DFT results

crystal & space group & system & functional & volume [Å³/atom] & lab value \\
\hline
rhombohedral Se$_4$O$_9$ & R$\bar{3}$, No. 148 & (0001) biaxial strain, ε = -1% & r2SCAN+D3(BJ) & 12.4 & - \\
hexagonal ditungsten nitride & P6$_3$/mmc, No. 194 & - & OFR2 & 12.1 & - \\
tetragonal Mg$_2$Os$_2$P & P4/mbm, No. 127 & - & r2SCAN+SOC & 16.1 & - \\
orthorhombic LuMoN$_3$ & Ama2, No. 40 & - & PET-MAD-S 1.6 (machine-learned potential) & 14.1 & - \\
SrSn2As2 & R-3m & - & PBEsol & 27.2 & volume 27.27 Å³/atom (diffraction) \\
orthorhombic InAl$_2$NP$_2$ & Imm2, No. 44 & (001) biaxial strain, ε = +3% & PET-OMat-S (machine-learned potential) & 19.1 & - \\
monoclinic MgGa$_2$Se$_2$Te$_2$ & C2, No. 5 & - & LDA & 27.6 & - \\
CaMgO2 & Pmmn & +0.8% biaxial strain in the (001) plane & PBEsol & 11.6 & - \\